| Crystal | Space group | Case | Method | Remark | Result | experiment |
|---|---|---|---|---|---|---|
| Sr$_2$CN$_2$F$_2$ | P-3m1 | - | DFT (r2SCAN) | - | lattice parameter a 4.032 Å; cell parameter along the c axis 8.355 Å; D$_{calc}$ 3.574 g cm⁻³; mean nearest-neighbor separation 1.953 Å | - |
| Fr2Tl2I3Br | Pm | - | hybrid DFT (HSE06) | - | lattice parameter a 9.079 Å; b-axis lattice constant 5.239 Å; cell parameter along the c axis 9.135 Å; D$_{calc}$ 5.327 g cm⁻³; mean nearest-neighbor separation 3.592 Å; conventional unit-cell parameter β 109.3 ° | - |
| IrCu$_2$Al$_4$ | Cmmm | - | DFT (r2SCAN) | - | lattice parameter a 6.083 Å; b-axis lattice constant 8.093 Å; cell parameter along the c axis 4.073 Å; D$_{calc}$ 7.075 g cm⁻³; mean nearest-neighbor separation 2.528 Å | - |
| Ga$_3$B$_4$P$_7$ | I-4m2 | - | hybrid DFT (HSE06) | - | lattice parameter a 3.438 Å; cell parameter along the c axis 35.53 Å; D$_{calc}$ 3.711 g cm⁻³; mean nearest-neighbor separation 2.087 Å; shortest P–X distance (X in the first shell) 2.030 Å; maximum first-shell P–neighbour separation r$_{max}$ 2.290 Å | - |
| CoIrGe$_2$ | Pmn2$_1$ | +1% uniaxial strain parallel to [010] | DFT (r2SCAN) | - | lattice parameter a 3.431 Å; b-axis lattice constant 5.449 Å; cell parameter along the c axis 6.179 Å; D$_{calc}$ 11.39 g cm⁻³; mean nearest-neighbor separation 2.400 Å; shortest Ir–X distance (X in the first shell) 2.407 Å | - |
| Sc$_2$Au$_3$Cu | P4mm | - | DFT (r2SCAN) | - | lattice parameter a 3.490 Å; cell parameter along the c axis 8.628 Å; D$_{calc}$ 11.76 g cm⁻³; mean nearest-neighbor separation 2.784 Å; average nearest-neighbor distance around Cu (CN = 10) 2.820 Å | - |
| Sn$_7$Si | R3m | +1.5% equibiaxial strain in (11-20) | DFT (r2SCAN) | - | lattice parameter a 4.589 Å; cell parameter along the c axis 45.28 Å; D$_{calc}$ 5.247 g cm⁻³; mean nearest-neighbor separation 2.764 Å; shortest Si–X distance (X in the first shell) 2.633 Å; maximum first-shell Si–neighbour separation r$_{max}$ 2.768 Å | - |
| In$_3$Ga$_2$P$_5$ | Imm2 | - | DFT (r2SCAN) | - | lattice parameter a 4.037 Å; b-axis lattice constant 20.20 Å; cell parameter along the c axis 5.745 Å; D$_{calc}$ 4.528 g cm⁻³; mean nearest-neighbor separation 2.424 Å | - |
| LaCoGe$_3$ | I4mm | - | DFT (r2SCAN) | - | lattice parameter a 4.343 Å; cell parameter along the c axis 9.840 Å; D$_{calc}$ 7.437 g cm⁻³; mean nearest-neighbor separation 2.489 Å | a = 4.35, c = 9.868 Å (diffraction) |
| bismuth cuprate | P4/ncc | - | DFT (r2SCAN) | not the ground state | lattice parameter a 8.496 Å; cell parameter along the c axis 5.848 Å; D$_{calc}$ 8.583 g cm⁻³; mean nearest-neighbor separation 1.996 Å | a = 8.511, c = 5.823 Å (kusachiite), density = 8.5 g/cm³ (kusachiite) |
| CdHgS2 | Pmc21 | - | DFT (r2SCAN) | - | lattice parameter a 4.182 Å; b-axis lattice constant 7.225 Å; cell parameter along the c axis 6.809 Å; D$_{calc}$ 6.087 g cm⁻³; mean nearest-neighbor separation 2.549 Å | - |
| tin(IV) oxide | Pbca | +0.5% equibiaxial strain in (001) | hybrid DFT (HSE06) | - | lattice parameter a 5.096 Å; b-axis lattice constant 10.04 Å; cell parameter along the c axis 5.121 Å; D$_{calc}$ 7.644 g cm⁻³; mean nearest-neighbor separation 2.066 Å; shortest O–X distance (X in the first shell) 2.041 Å | unstrained SnO2 (cassiterite, tetragonal, P42/mnm): density = 6.992 g/cm³ (X-ray) |